Calculated properties

Li₂RhGa (space group F-43m) was studied in DFT-r2SCAN, where its mass density equals 5.91 g/cm³, its energy relative to competing phases equals -45 meV atom⁻¹, its cohesive energy Ec equals 3.35 eV/atom and its D(EF) equals 0.31 per eV per atom.
Within DFT-HSE06, Li₁₁Si₆As₅Te₂₂ (space group C2) is found to have a calculated band gap Eg of 1.08 eV.
K2NiF4-type CaNdAlO₄ (space group I4mm) was studied in DFT-r2SCAN, where its mass density equals 5.57 g/cm³ and its energy relative to competing phases equals 13 meV atom⁻¹. Measurements on CaNdAlO4 (K2NiF4 type, I4/mmm) find a density of 5.52 g/cm³.
cubic hafnium(IV) nitride (space group I-43d) (temperature: 300, bands: hse06, carriers: electrons, doping: 19) was studied in AMSET (r2SCAN's bands fitted to HSE06's, with spin-orbit coupling), where its fraction of electron scattering due to polar phonons in the pure crystal at 300 K equals 95 %, its polar optical phonon scattering rate of electrons in the pure crystal at 300 K equals 13.5 per ps, its AMSET n-type conductivity at 300 K for n = 10¹⁹ cm⁻³ equals 469 S/cm and its n-type Seebeck coefficient S (10¹⁹ cm⁻³, 300 K, AMSET) equals -188 uV/K.
Within DFT-r2SCAN, barium fluorosilicate (BaSiF₆) (space group R-3m) is found to have a magnetic moment per atom of 0.00 μB/atom.
Within the Bethe-Salpeter equation for an X-ray absorption spectrum (on r2SCAN's bands), (NO₂)PF₆ (space group C2/m) is found to have a BSE absorption cross-section at the first N K-edge peak of 14.85 Mb.
Sn₂(SO₄)F₂ (space group P2) was studied in r2SCAN+rVV10, where its volume equals 15.1 Å³/atom.
AgTe2 (space group Pa-3) was studied in isotropic Eliashberg theory in r2SCAN, where its Tc obtained from the isotropic Eliashberg equations with the r²SCAN functional equals 2.7 K.
Within DFT-r2SCAN, calcium magnesium silicide (CaMgSi) (space group P4/nmm) is found to have a magnetic moment per atom of 0.00 μB/atom.
Within DFT-r2SCAN, Zr2N (space group P42/mnm) is found to have a r2SCAN electron-phonon resistivity at 300 K in the lowest-resistivity direction of 15.67 micro-ohm cm, a resistivity anisotropy ρ_max/ρ_min (r2SCAN) of 2.82, a phonon contribution to the resistivity at 77 K (Ziman formula, r2SCAN meta-GGA) of 2.71 micro-ohm cm, a r2SCAN relative temperature coefficient of the electron-phonon resistivity, d(ln ρ)/dT, at 300 K of 0.42 % per K, a Drude mean free time of electrons at 300 K from the r2SCAN functional of 11.2 fs and a plasma energy ħω_p (r2SCAN) of 3.98 eV.
Within r2SCAN+rVV10, TlCNO (space group Ima2) is found to have a mass density of 5.98 g/cm³, an energy relative to competing phases of 843 meV atom⁻¹ and a cohesive energy Ec of 4.22 eV/atom.
Bi2MgO6 (space group P42/mnm) was studied in DFT-r2SCAN, where its calculated band gap Eg equals 0.10 eV. As measured, it has a band gap of 1.66 eV (trirutile, powder, UV-Vis diffuse reflectance).